NiHfTe4 [#164]; r2SCAN+rVV10; energy of formation: -0.6 eV per atom
VTe2 [#58]; r2SCAN+rVV10; energy of formation: -0.5 eV per atom
FeB [#141]; r2SCAN; energy of formation: -0.3 eV per atom [measured: FeB (Pnma): formation enthalpy = -71.2 kJ/mol (powder, 298 K)]
Ag2TaNbTe5 [#2]; r2SCAN+rVV10; energy of formation: -0.3 eV per atom
La5Ni2As [P21/m], no spin; r2SCAN; energy of formation: -0.6 eV per atom
GaSe [#45]; vdW-DF-cx; energy of formation: -0.5 eV per atom [measured: GaSe (phase not stated): formation enthalpy = -35 kcal/mol, or -0.759 eV/atom (298 K, combustion calorimetry)]
Zn2Mn2Nb2O9 [P-3c1]; r2SCAN+U; energy of formation: -2.4 eV per atom
ScIrSbTe5 [#1]; r2SCAN+rVV10; energy of formation: -0.6 eV per atom